Calculated properties

Calculations on the gas-phase dissociative ionization e⁻ + GaH(NH3) → Ga(NH3) + H⁺ + 2 e⁻ with PBE0-D3(BJ)//ωB97X-D3(BJ) (remark: not checked against measurements) yield a 0 K thermochemical threshold energy of 16.35 eV. Calculations on the gas-phase reaction SiMe2(NMe2)2 + H2O → SiMe(NMe2)2(OH) + CH4 with ωB97M(2)//PBE0-D3(BJ) yield an enthalpy of reaction at 298 K of -115.9 kJ mol⁻¹. Calculations on the reaction O-H* + O-WF5* → (O)2WF4* + HF (later ligand exchange; following O-H* + WF6 → O-WF5* + HF; the grafted W is bonded to one O of the surface) on amorphous SiO2 with 4.1 OH groups per square nanometer (1.45 nm² cell) with ωB97M-V//r2SCAN+rVV10 (remark: not checked against measurements; one patch of a glass that a learned potential made) yield a ΔE_rxn (separated products) of 0.73 eV, an energy change of reaction to the separated products at the most favorable site identified of 0.69 eV, a reaction energy, final state = products on the surface before desorption of 0.37 eV and a desorption energy of the volatile product of 0.36 eV. As measured, Ru2Si3 (Pbcn) has a volume of 13.45 Å³/atom (diffraction). Calculations on ruthenium sesquisilicide (No. 60) with rev-vdW-DF2 yield a V/N of 13.9 Å³/atom. With DD-PBE0, we obtain for H at an interstitial site in amorphous Ga-Zn oxide (Ga:Zn = 1:5 at. ratio) (150-atom sample no. 1, Fermi level at the conduction band minimum, against ½H2) (remark: a learned potential made the glass; not checked against measurements) a minimum formation energy among the sites for charge +1 of -0.46 eV and a minimum formation energy across sites in the -1 charge state, excluding non-hydride configurations at -1 of -0.45 eV. With ωB97X-D3(BJ), we obtain for gaseous Mo(CO)5(OH2) (name: aquapentacarbonylmolybdenum) a ZPE of 1.804 eV. Calculations on an O atom (bonded to 2 Si at 1.61 to 1.62 Å with an angle of 144°; 5.9 Å into the amorphous SiO2 from the interface) in a stack of layer of (100)-oriented o-Hf0.5Zr0.5O2 with an amorphous SiO2 underlayer with r2SCAN ΔSCF on HSE06 geometries (remark: atoms' shifts narrowly missed their lab check; one small model of the interface; the alloy is an ordered stand-in; includes this model's interface dipole) yield an O 1s BE shift (vs. mean line inside orthorhombic Hf0.5Zr0.5O2) of 2.10 eV. Calculations on a free film of polar orthorhombic (Pmn21) HfO2 (with water at a chemical potential of -1.5 eV from a free molecule's energy at 0 K, from bulk and surface energies alone) with PBEsol on r2SCAN+rVV10 geometries (remark: the same calculation in r2SCAN+rVV10 missed its lab check; rough under about 2 nm) yield a thickness below which it is more stable than the monoclinic (P21/c) phase (at that phase's density) of 0.85 nm.